DFT results

With PET-MAD-S 1.6+D3(BJ) (machine-learned potential), we obtain for ScInN2 in R-3m a VRH shear modulus G of 119.4 GPa, a Hill-averaged Young's modulus of 299.0 GPa, a single-crystal elastic constant C11 of 396.4 GPa, a single-crystal elastic constant C12 of 113.3 GPa, a single-crystal elastic constant C13 of 100.6 GPa and a single-crystal elastic constant C33 of 384.4 GPa.
Calculations on Ge4S2SeTe in Cm (+3% uniaxial strain along [001], other dimensions held) with PBEsol (remark: doubtful: the gap is so narrow that the bands may be inverted) yield a me* of 0.15 m₀.
Calculations on Y2PbSnO6 in R-3 with MACE-MPA-0 (machine-learned potential) yield an atomic volume of 16.0 Å³/atom.
Calculations on Pb2Cd2SnS5 in R3m with PBEsol yield an atomic volume of 22.8 Å³/atom.
With HSE06@PBE, we obtain for Pb2SiGeN4 in P3m1 a calculated Eg^dir of 2.191 eV.
With PBE, we obtain for Ta4Co2B in Fd-3m a cell parameter a of 11.76 Å.
Calculations on HfSnSe4 in P-4m2 (pressurized to 1 GPa) with PBE yield an atomic volume of 25.3 Å³/atom.
Calculations on TaNbO5 in Pm with PBE (remark: doubtful) yield a directional harmonic mean hole mass ⟨1/mh*⟩⁻¹ of 2.255 m₀.
With PBE+D3(BJ), we obtain for trigonal tellurium in P3_121 a single-crystal elastic constant C44 of 47.43 GPa, a Poisson's ratio (Voigt–Reuss–Hill average) of 0.232, a polycrystalline longitudinal sound velocity of 3.221 km/s, a speed of sound (shear waves, polycrystal) of 1.904 km/s and a Debye temperature from elastic constants of 197.7 K. In experiments on Te (P3121), the C44 is 31.4 GPa (trigonal, single crystal), the Poisson's ratio is 0.33 (hexagonal), the longitudinal speed of sound is 2610 m/s, the transverse speed of sound is 1.41 km/s (polycrystal, 98% dense, ultrasonic pulse-echo) and the Debye temperature is 153 K (trigonal).
With PBE, we obtain for a two-dimensional crystal of PdTa2S3Se3 (uniaxial strain εyy = +1.2%, y in-plane and ⊥ shortest lattice vector) a DOS near EF (about ±0.2 eV) of 0.139 states/eV per atom, an E_strain of 1.199 meV atom⁻¹ and a σ2D (uniaxial, tensile positive) of 0.974 N/m.
With SevenNet-l3i5 (machine-learned potential), we obtain for KLaZr2O6 in Pmm2 a lowest zone-centre optic mode frequency (negative when imaginary) of 44.44 cm⁻¹.
Calculations on In3P2As in Imm2 with LDA yield an atomic volume of 25.5 Å³/atom.
Calculations on SnGe5N8 in R-3m (pressurized to 4 GPa) with LDA yield a cell parameter a of 5.836 Å, a c of 14.41 Å, a density ρ of 6.959 g/cc, a mean nearest-neighbor separation of 1.921 Å, a min. Sn–1NN distance of 2.080 Å and a first-shell Sn bond distance (max.) of 2.080 Å.
Calculations on a two-dimensional crystal of Ti3SnSe8 (isotropic in-plane strain of +1%) with GFN1-xTB (tight binding) yield an E_strain of 1.000 meV atom⁻¹ and a mean in-plane stress (σxx + σyy)/2 (negative in compression) of 0.457 N/m.
With r²SCAN, we obtain for La2Y2Lu2O9 in P3m1 (-1.2% axial strain in the [0001] direction) a cell parameter a of 3.738 Å, a c of 17.50 Å, a density ρ of 7.445 g/cc, a mean nearest-neighbor separation of 2.299 Å, a min. La–1NN distance of 2.277 Å and a first-shell La bond distance (max.) of 2.693 Å.
With HSE06@PBE, we obtain for sillimanite (Al2SiO5) (+2% axial strain in the [001] direction) a calculated Eg^dir of 7.054 eV. In the lab, unstrained Al2SiO5 (Pnma) shows a band gap of 9.1 eV (single crystal, XPS valence edge plus core-level electron energy loss onset).
Calculations on Nb2MoSi6 in C222 (-2.25% isotropic strain within the (001) plane) with TPSS yield a DOS near EF (about ±0.2 eV) of 0.375 states/eV per atom.
With GLLB-SC, we obtain for Ge3Si3N8 in P-6 a me* of 0.35 m₀.
With PBEsol, we obtain for MgZnO2 in Cm (-1% isotropic strain within the (010) plane) a first-shell Zn bond distance (max.) of 1.994 Å and an out-of-plane strain normal to (010) of 1.107 %.
Calculations on a two-dimensional crystal of TiSeTe with PBE (remark: doubtful) yield a VBM depth below vacuum of 5.15 eV.
Calculations on Li2CuSb in F-43m with revPBE yield an atomic volume of 16.5 Å³/atom.
With CHGNet 0.3.0 (machine-learned potential), we obtain for a two-dimensional crystal of TiSSe (uniaxial strain εyy = +1.5%, y in-plane and ⊥ shortest lattice vector) an E_strain of 0.604 meV atom⁻¹ and a σ2D (uniaxial, tensile positive) of 0.431 N/m.
Calculations on ScIn2GaN4 in Cm (pressurized to 7.5 GPa) with PBEsol yield an atomic volume of 13.5 Å³/atom.
Calculations on TeO3 in R-3c (at 5 GPa) with PET-MAD-S 1.6 (machine-learned potential) (remark: without LO-TO splitting) yield an ω_max(Γ) of 858 cm⁻¹.